Simulation summary

compound, symmetry, case, method, remark, result, experiment
TlSe-type In0.5Ga0.5Te, -, "(110) biaxial strain, ε = -2%", r2SCAN, -, lattice constant a 8.520 Å; lattice constant c 6.649 Å; density 6.056 g/cm³; mean distance to the nearest neighbour 2.811 Å; shortest distance from In to its first shell of neighbours 3.325 Å; longest distance from In to its first shell of neighbours 3.603 Å, -
CsSr2O6I, R3, -, PBEsol, doubtful, lattice constant a 6.093 Å; mean distance to the nearest neighbour 2.097 Å, -
MgScCu2, Fm-3m, "(111) biaxial strain, ε = -1%", r2SCAN, -, lattice constant a 6.318 Å; density 5.171 g/cm³; mean distance to the nearest neighbour 2.725 Å; shortest distance from Cu to its first shell of neighbours 2.723 Å; longest distance from Cu to its first shell of neighbours 2.775 Å; strain normal to the (111) plane 0.617 %, -
In4Ga2P3As3, P3m1, -, HSE06, -, lattice constant a 4.143 Å; lattice constant c 20.37 Å; density 5.025 g/cm³; mean distance to the nearest neighbour 2.490 Å; shortest distance from In to its first shell of neighbours 2.543 Å; longest distance from In to its first shell of neighbours 2.639 Å, -
Ga3AlN4, P-43m, -, r2SCAN, -, lattice constant a 4.471 Å; density 5.427 g/cm³; mean distance to the nearest neighbour 1.914 Å; shortest distance from N to its first shell of neighbours 1.892 Å; longest distance from N to its first shell of neighbours 1.951 Å, -
Hf2ZnN, P63/mmc, at p = 6 GPa, r2SCAN, -, lattice constant a 3.186 Å; lattice constant c 13.63 Å; density 12.10 g/cm³; mean distance to the nearest neighbour 2.373 Å; shortest distance from Zn to its first shell of neighbours 2.846 Å; longest distance from Zn to its first shell of neighbours 3.186 Å, -
ReIr5, Cmmm, "(001) biaxial strain, ε = -1.5%", r2SCAN, -, lattice constant a 3.792 Å; lattice constant b 11.34 Å; lattice constant c 3.906 Å; density 22.68 g/cm³; mean distance to the nearest neighbour 2.648 Å; shortest distance from Ir to its first shell of neighbours 2.629 Å, -
Sr2ZnTeO6, C2/m, -, r2SCAN, -, lattice constant a 9.710 Å; lattice constant b 5.612 Å; lattice constant c 5.671 Å; density 6.131 g/cm³; mean distance to the nearest neighbour 2.062 Å; β of the conventional cell 125.5 °, "b = 5.62 Å (room-temperature powder XRD, on the paper's own axes)"
ordered In0.75Al0.25As0.5Sb0.5, P3m1, uniaxial strain ∥ [0001]: -2%, r2SCAN, -, lattice constant a 4.410 Å; lattice constant c 14.23 Å; density 5.300 g/cm³; mean distance to the nearest neighbour 2.637 Å; shortest distance from Sb to its first shell of neighbours 2.753 Å; longest distance from Sb to its first shell of neighbours 2.805 Å, -
ordered In0.6Al0.4P0.6As0.4, R3m, at p = 1.5 GPa, r2SCAN, -, lattice constant a 4.080 Å; lattice constant c 50.15 Å; density 4.419 g/cm³; mean distance to the nearest neighbour 2.468 Å, -
In3BN2P2, P-4m2, +0.75% biaxial strain in the (001) plane, r2SCAN, -, lattice constant a 3.580 Å; lattice constant c 10.55 Å; density 5.468 g/cm³; mean distance to the nearest neighbour 2.139 Å; shortest distance from B to its first shell of neighbours 2.079 Å; longest distance from B to its first shell of neighbours 2.079 Å, -
ZrMoS2Te2, P3m1, -, r2SCAN+rVV10, -, lattice constant a 3.546 Å; lattice constant c 13.21 Å; density 5.849 g/cm³; mean distance to the nearest neighbour 2.604 Å, -
Fe2Ni3, I4/mmm, -, r2SCAN, -, lattice constant a 2.498 Å; lattice constant c 17.64 Å; density 8.678 g/cm³; mean distance to the nearest neighbour 2.485 Å, -
La4NiIn3, Pmm2, -, r2SCAN, -, lattice constant a 4.617 Å; lattice constant b 4.731 Å; lattice constant c 11.12 Å; density 6.555 g/cm³; mean distance to the nearest neighbour 2.933 Å, -
Al2Te3, Cc, at p = 1 GPa, r2SCAN, -, lattice constant a 7.246 Å; lattice constant b 12.69 Å; lattice constant c 7.221 Å; density 4.612 g/cm³; mean distance to the nearest neighbour 2.589 Å; shortest distance from Al to its first shell of neighbours 2.542 Å, Al2Te3 (hexagonal) at ambient pressure: density 4.5 g/cm³ (298 K)
B1 CdSe, -, at p = 2 GPa, r2SCAN, -, lattice constant a 5.641 Å; density 7.083 g/cm³; mean distance to the nearest neighbour 2.820 Å; shortest distance from Se to its first shell of neighbours 2.820 Å; longest distance from Se to its first shell of neighbours 2.820 Å; change in volume -2.635 %, "CdSe (cadmoselite, wurtzite type, P63mc) at ambient pressure: density 5.66 g/cm³ (X-ray density)"
Cd3Ir2Ag, P4/mmm, -, r2SCAN, -, lattice constant a 3.270 Å; lattice constant c 9.612 Å; density 13.40 g/cm³; mean distance to the nearest neighbour 2.789 Å; mean distance from Cd to its 14 nearest neighbours 3.000 Å, -
SrMgS2O8, R-3, "(0001) biaxial strain, ε = +3%", HSE06, -, lattice constant a 4.952 Å; lattice constant c 21.02 Å; density 3.393 g/cm³; mean distance to the nearest neighbour 1.644 Å; shortest distance from O to its first shell of neighbours 1.474 Å; longest distance from O to its first shell of neighbours 1.477 Å, -
NbPd2, Immm, at p = 4 GPa, r2SCAN, -, lattice constant a 2.805 Å; lattice constant b 3.912 Å; lattice constant c 8.360 Å; density 11.07 g/cm³; mean distance to the nearest neighbour 2.781 Å; shortest distance from Pd to its first shell of neighbours 2.781 Å, -
inverse spinel MgGa2O4, Imma, -, r2SCAN, -, lattice constant a 5.814 Å; lattice constant b 5.898 Å; lattice constant c 8.241 Å; density 5.352 g/cm³; mean distance to the nearest neighbour 1.907 Å, "MgGa2O4 (inverse spinel, Fd-3m): density 5.33 g/cm³"
ordered Mg0.5Zn0.5S0.25Se0.75, P3m1, uniaxial strain ∥ [11-20]: -2%, r2SCAN, -, lattice constant a 4.055 Å; lattice constant c 13.36 Å; density 3.969 g/cm³; mean distance to the nearest neighbour 2.451 Å; shortest distance from S to its first shell of neighbours 2.415 Å; longest distance from S to its first shell of neighbours 2.455 Å, -
ordered Hf0.2Zr0.8S0.6Se1.4, P3m1, uniaxial strain ∥ [11-20]: +3%, r2SCAN+D3(BJ), -, lattice constant a 3.757 Å; lattice constant c 30.22 Å; density 5.267 g/cm³; mean distance to the nearest neighbour 2.627 Å; shortest distance from Hf to its first shell of neighbours 2.658 Å; longest distance from Hf to its first shell of neighbours 2.685 Å, -
ordered GaTe0.125Se0.875, P3m1, uniaxial strain ∥ [11-20]: -0.75%, r2SCAN+D3(BJ), -, lattice constant a 3.795 Å; lattice constant c 32.47 Å; density 5.101 g/cm³; mean distance to the nearest neighbour 2.454 Å; shortest distance from Te to its first shell of neighbours 2.586 Å; longest distance from Te to its first shell of neighbours 2.588 Å, -
In5Al2As4P3, R3m, -, HSE06, -, lattice constant a 4.167 Å; lattice constant c 71.62 Å; density 4.722 g/cm³; mean distance to the nearest neighbour 2.516 Å; shortest distance from P to its first shell of neighbours 2.362 Å; longest distance from P to its first shell of neighbours 2.569 Å, -